First-principles data

Calculations on AgK₃O in Pm-3m with hybrid DFT (HSE06) yield a theoretical smallest direct gap of 1.49 eV.
Measurements on TiZnLa2O6 (P21/c) find a band gap of 3.9 eV (powder, diffuse reflectance). With hybrid DFT (HSE06), we obtain for TiZnLa₂O₆ in R-3 a theoretical smallest direct gap of 4.86 eV.
With hybrid DFT (HSE06), we obtain for NaKSO₄ in P31c a theoretical smallest direct gap of 6.52 eV.
With hybrid DFT (HSE06), we obtain for Cs2LiTlF6 in Fm-3m a theoretical smallest direct gap of 5.53 eV, a ρ of 5.68 g/cm^3 and a formation energy ΔE_cp relative to the most competing phases of 35 meV per atom.
With hybrid DFT (HSE06), we obtain for Cs₂MgTe₂O₆ in P-3m1 a theoretical smallest direct gap of 4.92 eV.
As measured, AuCs (Pm-3m) has an optical gap of 2.6 eV (optical absorption). Calculations on AuCs in Pnma with DFT (r2SCAN) yield a theoretical smallest direct gap of 0.84 eV and a theoretical fundamental gap including spin–orbit effects of 0.84 eV.
With r2SCANh, we obtain for Be4In5Al3S16 in P-1 a theoretical smallest direct gap of 2.79 eV and a ρ of 3.77 g/cm^3.
With hybrid DFT (HSE06), we obtain for BeSiSe₃ in I-42d a theoretical smallest direct gap of 2.93 eV.
Calculations on TlLiO₂ in P3m1 with hybrid DFT (HSE06) yield a theoretical smallest direct gap of 0.93 eV.
With r2SCAN+rVV10, we obtain for CsRa2SbBr2 in P-3m1 a theoretical smallest direct gap of 1.35 eV.
Calculations on FeMgLa₂O₆ in C2/m with r2SCAN+U yield a theoretical smallest direct gap of 0.95 eV.
With r2SCANh, we obtain for sulvanite-type NbCu₃Te₄ in P-43m a theoretical smallest direct gap of 2.09 eV and a ρ of 6.18 g/cm^3.